Calculated properties

monoclinic ordered GeS0.5Se1.5 [#8], -1.2% biaxial strain in the (001) plane | r2SCANh | calculated band gap 2.0 eV
CuNiGe3O8 [Cm], -2.25% biaxial strain in the (100) plane, other dimensions held | HISS | largest spin moment on one atom 1.749 μB | energy relative to the unstrained cell 18.34 meV/atom | mean in-plane stress, positive in tension -13.57 GPa
Hf3MnO [Pm-3m] | PBEsol | volume 16 Å³/atom
monoclinic CuMo3 [#10] | AM05 | volume 14 Å³/atom
monoclinic RaS2 [#15], -0.8% biaxial strain in the (001) plane | PBEsol | energy relative to the unstrained cell 0.583 meV/atom | mean in-plane stress, positive in tension -0.384 GPa
tetragonal YMg5 [#123] | r2SCAN+SOC | volume 24 Å³/atom
SnSi4Ge5 [Imm2] | HISS | volume 22 Å³/atom
orthorhombic TaSi3CGe3 [#25] | PET-MAD-S 1.6 (machine-learned potential) | lowest optical phonon at the zone centre (negative if imaginary) 77.30 cm⁻¹
Ni2In-type CoMnGe, +3% uniaxial strain along [11-20] | r2SCAN | net magnetic moment 1.5 μB/atom; vs expt.: unstrained CoMnGe (Ni2In type, P63/mmc): saturation moment per atom 0.9 μB
orthorhombic sodium tin tribromide (NaSnBr3) [#36], +0.5% biaxial strain in the (010) plane | rVV10 | volume 32 Å³/atom
tetragonal Pd2Ta3 [#139], on the lattice of V3Pd2 | PBEsol+SOC | calculated band gap 0.0 eV
monoclinic V2Zr2CN [#10] | r2SCAN+D3(BJ) | density of states within about 0.2 eV of the Fermi level 0.559 states/eV per atom | shear modulus (Hill average) 99.63 GPa | Young's modulus (Hill average) 253.5 GPa | Poisson's ratio (Hill average) 0.272 | longitudinal speed of sound in a polycrystal 7.052 km/s | transverse speed of sound in a polycrystal 3.944 km/s
tetragonal Ag2PdCa3 [#123] | PET-MAD-S 1.6 (machine-learned potential) | shear modulus (Hill average) 19.04 GPa | Young's modulus (Hill average) 50.49 GPa | elastic constant C11 72.47 GPa | elastic constant C12 36.78 GPa | elastic constant C13 37.89 GPa | elastic constant C33 66.00 GPa
CaCu5-type Pt5Sr | PET-OMat-S (machine-learned potential) | volume 19 Å³/atom; vs expt.: volume 18.35 Å³/atom (diffraction)
orthorhombic PbSi2Ge3 [#44], on the lattice of SnSi2Ge3 | r2SCAN | density of states within about 0.2 eV of the Fermi level 0.025 states/eV per atom
monoclinic NiV [#11], -0.8% uniaxial strain along [010] | PBEsol (remark: without LO-TO splitting) | highest zone-center phonon frequency 311 cm-1
triclinic AlInBeSe3S [#1] | mBEEF | volume 24 Å³/atom
tetragonal NbTaHfC3 [#99] | SOGGA | volume 11 Å³/atom
rhombohedral CdAg4N2 [#166] | PBEsol | volume 16 Å³/atom
triclinic InHHfF6 [#1] | PBEsol | mean electron effective mass 0.78 m_e
tetragonal ordered Mg0.5Hg0.5Se [#115] | LDA (remark: doubtful: it includes the strain energy of another functional's geometry) | energy of mixing from MgSe and HgSe in the F-43m structure 12.83 meV/atom
monoclinic Au2Cu [#12] | SevenNet-l3i5 (machine-learned potential) | volume 16 Å³/atom
LiTiRhPb [F-43m] | rev-vdW-DF2 | volume 16 Å³/atom
Y2Pd2Ge [Immm], on the lattice of La2Pd2Ge | HSE06 | density of states within about 0.2 eV of the Fermi level 0.372 states/eV per atom